Ta5W2 [R-3m]; PET-OMAD-S (machine-learned potential); volume 17.0 Å³ per atom
Ti5Ge [Cmmm]; DFT-PBEsol; volume 15.9 Å³ per atom
LaScSe2O2 [Aea2]; HISS; volume 18.6 Å³ per atom
cubic boron arsenide [F-43m]; SCAN+rVV10; volume 13.6 Å³ per atom; vs lab value: volume 13.63 Å³/atom (diffraction)
ordered Mg0.25Cd0.75Se0.25Te0.75 [R3m]; GAM; volume 35.8 Å³ per atom
K2SrMgP2 [P-4m2]; hybrid DFT (HSE06); volume 30.1 Å³ per atom
Mg4Hg2Te3S3 [P1]; DFT (r2SCAN); volume 28.7 Å³ per atom
ordered In0.5Al0.25Ga0.25P0.75As0.25 [Cm], biaxial ε∥ = -1%, (010) plane; DFT (r2SCAN); volume 23.2 Å³ per atom
MgZn3Te4 [Amm2]; rev-vdW-DF2; volume 32.2 Å³ per atom
Pt2CoAl3 [P4/mmm], -1.5% uniaxial strain along [110]; r²SCAN+SOC; volume 13.3 Å³ per atom
Ta2TiCo9 [P-3m1], -1.5% biaxial strain in the (0001) plane; r²SCAN+SOC; volume 11.2 Å³ per atom
B4N2PAs [P3m1]; DFT (r2SCAN); volume 9.2 Å³ per atom
Li2NiO2 [P-3m1]; rigid-ion Morse (force field); volume 8.6 Å³ per atom; vs lab value: Li2NiO2 (Immm): volume 9.39 Å³/atom (diffraction)
AgPbBr3 [Pm]; r²SCAN+rVV10; volume 35.0 Å³ per atom
strontium hexafluorotitanate [R-3m], biaxial ε∥ = -2.25%, (0001) plane; SOGGA; volume 12.4 Å³ per atom
Hg2Zn3S2Te3 [Imm2]; hybrid DFT (HSE06); volume 27.5 Å³ per atom
D1a MoNi4; DFT (LDA); volume 10.9 Å³ per atom; vs lab value: volume 11.66 Å³/atom (diffraction)
GeSSe [I212121]; rSCAN; volume 26.2 Å³ per atom
In4Bi [P-3m1], -1.6% uniaxial strain along [1-100]; MACE-MPA-0 (machine-learned potential); volume 28.8 Å³ per atom
NiCu2Al [P4/mmm]; DFT (LDA); volume 11.1 Å³ per atom
NiAlGa [Amm2]; HSE12s; volume 14.9 Å³ per atom
rhombohedral perovskite potassium niobate, +0.5% [1-100] uniaxial strain; DFT-PBEsol (remark: doubtful: the cells may differ in a second way, such as a distortion that only some of them made, so their differences needn't come from the stated change); volume 12.9 Å³ per atom; vs lab value: unstrained KNbO3 (P4mm): volume 12.98 Å³/atom (diffraction)
ordered InSe0.5S0.5 [R3m]; DFT-PBEsol; volume 23.9 Å³ per atom
CsBeAs [C2/m]; DFT (r2SCAN); volume 29.3 Å³ per atom
MnFeZn4 [P4/mmm]; SevenNet-l3i5 (machine-learned potential); volume 14.0 Å³ per atom
TiNiCuZn [F-43m]; DFT (LDA); volume 12.1 Å³ per atom
Li2Ag2TiS4 [C222]; PET-MAD-S 1.6 (machine-learned potential); volume 24.5 Å³ per atom
Cu2VTeS3 [Cm]; rVV10; volume 22.7 Å³ per atom
dinickel silicide [Fm-3m]; PET-OMat-S (machine-learned potential); volume 12.5 Å³ per atom; vs lab value: Ni2Si (P63/mmc): volume 10.51 Å³/atom (diffraction)
BC8 silicon, at 3 GPa; DFT (LDA); volume 17.3 Å³ per atom; vs lab value: Si (Ia-3) at ambient pressure: volume 18.26 Å³/atom (diffraction)
Hf5Cd [P4/mmm]; AM05; volume 21.2 Å³ per atom
In2SnS [I-42d], +1.5% uniaxial strain along [110]; PET-OMat-S (machine-learned potential); volume 32.5 Å³ per atom